Simulation summary

Cs2NiO6Te (space group P-3m1), at the lattice parameters of Cs2PdTeO6
functional: GGA-PBEsol
modulus of rigidity (Hill average): 18.00 GPa
Hill-averaged Young's modulus: 44.93 GPa
elastic stiffness constant C11: 38.85 GPa
elastic stiffness constant C12: 16.76 GPa
elastic stiffness constant C13: 1.50 GPa

BaZrO3 (barium zirconate) (space group R-3)
functional: rigid-ion Morse (force field)
modulus of rigidity (Hill average): 41.37 GPa
Hill-averaged Young's modulus: 109.7 GPa
elastic stiffness constant C11: 184.4 GPa
elastic stiffness constant C12: 98.81 GPa
elastic stiffness constant C13: 65.99 GPa
elastic stiffness constant C33: 135.6 GPa
expt.: BaZrO3 (Pm-3m): shear modulus 97.2 GPa (polycrystal, 96% dense, 298 K), Young's modulus 240.5 GPa (polycrystal, 96% dense, 298 K)

Ag5Au2 (space group I4/mmm)
functional: EAM (force field)
modulus of rigidity (Hill average): 30.30 GPa
Hill-averaged Young's modulus: 83.33 GPa
elastic stiffness constant C11: 165.2 GPa
elastic stiffness constant C12: 71.26 GPa
elastic stiffness constant C13: 100.1 GPa
elastic stiffness constant C33: 129.7 GPa

LaCrH6 (space group R-3m)
functional: GGA-PBEsol
modulus of rigidity (Hill average): 38.09 GPa
Hill-averaged Young's modulus: 93.82 GPa
elastic stiffness constant C11: 146.9 GPa
elastic stiffness constant C12: 38.89 GPa
elastic stiffness constant C13: 36.37 GPa
elastic stiffness constant C33: 59.06 GPa

Br2Cl4CsRb (space group R-3m)
functional: r²SCAN
modulus of rigidity (Hill average): 6.57 GPa
Hill-averaged Young's modulus: 16.95 GPa
elastic stiffness constant C11: 22.92 GPa
elastic stiffness constant C12: 10.03 GPa
elastic stiffness constant C13: 4.27 GPa

Co5Ga4Mn (space group P4/mmm)
functional: MACE-MPA-0 (machine-learned potential)
modulus of rigidity (Hill average): 86.53 GPa
Hill-averaged Young's modulus: 222.4 GPa
elastic stiffness constant C11: 237.9 GPa
elastic stiffness constant C12: 133.0 GPa
elastic stiffness constant C13: 137.6 GPa
elastic stiffness constant C33: 261.4 GPa

AsAu2PSr2 (space group P-6m2)
functional: PBEsol+D3
modulus of rigidity (Hill average): 39.46 GPa
Hill-averaged Young's modulus: 98.28 GPa
elastic stiffness constant C11: 155.5 GPa
elastic stiffness constant C12: 62.29 GPa
elastic stiffness constant C13: 27.26 GPa
elastic stiffness constant C33: 79.86 GPa

Al4Cu2Ir (space group Cmmm)
functional: PET-OMAD-S (machine-learned potential)
modulus of rigidity (Hill average): 78.64 GPa
Hill-averaged Young's modulus: 197.4 GPa
ν (Hill average): 0.255
longitudinal acoustic velocity (polycrystalline average): 5.803 km s⁻¹
polycrystalline shear wave velocity: 3.327 km s⁻¹
θD from the mean sound velocity: 453.7 K